Simulation summary

orthorhombic Pd8CuCo (Cmmm) by PBEsol → net magnetization 0.4 μB per atom
orthorhombic AgAl5Ti2 (Amm2) by PBEsol → theoretical band gap 0.0 eV
Sr3CaHg8 (Cm) by PET-OMAD-S (machine-learned potential) → ΔH_f -0.6 eV per atom
rhombohedral Li2RbSbBr6 (R-3), biaxially strained by -0.8% in the (0001) plane by mBEEF → average volume per atom 34 Å3/atom
rhombohedral GaIn3P2Sb2 (R3m), biaxially strained by +3.6% in the (0001) plane by r2SCAN → average volume per atom 30 Å3/atom
B7P2N3Sb2 (R3m) by PBEsol → ΔH_f 0.2 eV per atom
hexagonal SnLaAl (P63/mmc) by PBEsol → average volume per atom 26 Å3/atom
monoclinic Cd2K2OSe2 (C2/m), (010) biaxial strain, ε_∥ = +3%, ε_⊥ = 0 by PBEsol → lowest zone-center optical phonon frequency (negative if imaginary) 58.10 cm-1
monoclinic I (P2/c), biaxially strained by -2% in the (001) plane by rVV10 → longest I–neighbour distance in the first coordination sphere 3.006 Å, out-of-plane strain normal to (001) 2.752 %
rhombohedral HgMgS2 (R-3m) by PBEsol (remark: without LO-TO splitting) → highest phonon wavenumber at q = 0 (without LO–TO splitting) 382 cm-1
La4Cu3Ge (Pmm2), +0.8% biaxial strain in the (001) plane by r2SCAN → density of electronic states g(E) within roughly 0.2 eV on either side of the Fermi level 1.064 states/eV per atom
tetragonal Nb2LuYO8 (I-4) by PBEsol → ΔH_f -3.3 eV per atom
tetragonal Ga2Mg4BaSi (P4/mmm) by PBEsol (remark: without LO-TO splitting) → highest phonon wavenumber at q = 0 (without LO–TO splitting) 282 cm-1
monoclinic HgSn3Pb2Te6 (Cm) by PBEsol → Debye temperature from elastic constants 166.4 K
cubic Fe4TiSc (F-43m) by r2SCAN+rVV10 (remark: doubtful) → density of electronic states g(E) within roughly 0.2 eV on either side of the Fermi level 0.392 states/eV per atom, electron spin polarization in an energy window around E_F -15.86 %, largest atomic spin magnetic moment 2.517 μ_B
monoclinic GaNaSe2O8 (C2/m) by HSE12s → Debye temperature from elastic constants 373.2 K
zinc-blende AlAs (F-43m), biaxially strained by -0.75% in the (001) plane by PET-OMat-S (machine-learned potential) → Tr(κ_L)/3 at room temperature 73.44 W/m·K, κ_L (⊥ c, 300 K) 72.39 W/m·K, c-axis lattice thermal conductivity at room temperature 75.55 W/m·K, average lattice thermal conductivity of the isotopically pure crystal at room temperature 73.44 W/m·K [lab value: unstrained AlAs (F-43m): thermal conductivity 0.91 W/(cm K), or 91 W/(m K), thermal conductivity 91 W/(m K) (300 K, handbook value), thermal conductivity 84 W/(m K) (bulk, approximate value)]
WTiS2Se2 (P3m1) by r2SCAN+D3(BJ) → average volume per atom 20 Å3/atom
monoclinic Ga2In2AsP2Sb (P2) by PBEsol → lowest zone-center optical phonon frequency (negative if imaginary) 51.57 cm-1
orthorhombic ZnIr3 (Pmmm) by r2SCAN+SOC → density of electronic states g(E) within roughly 0.2 eV on either side of the Fermi level 0.804 states/eV per atom, Fermi-surface average of v_F 3.395 10⁵ m/s
monoclinic W2SiGe3 (C2) by r2SCAN → ρ_calc 11.58 g/cm3, average nearest-neighbor distance ⟨d_NN⟩ 2.639 Å, lattice parameter along the a axis 4.719 Å, b 8.224 Å, c lattice constant 5.111 Å, ∠(a, c) of the conventional cell 117.5 °
Ba5Ta4O15 (P-3m1), +2% biaxial strain in the (0001) plane by PBEsol (remark: without LO-TO splitting) → highest phonon wavenumber at q = 0 (without LO–TO splitting) 833 cm-1
monoclinic CaGe2O5, biaxially strained by -1% in the (001) plane by r2SCAN → average volume per atom 11 Å3/atom [lab value: unstrained CaGe2O5 (P1): volume 11.28 Å³/atom (diffraction)]
rhombohedral Ni2CeLaO6 (R32) by MS0 → average volume per atom 11 Å3/atom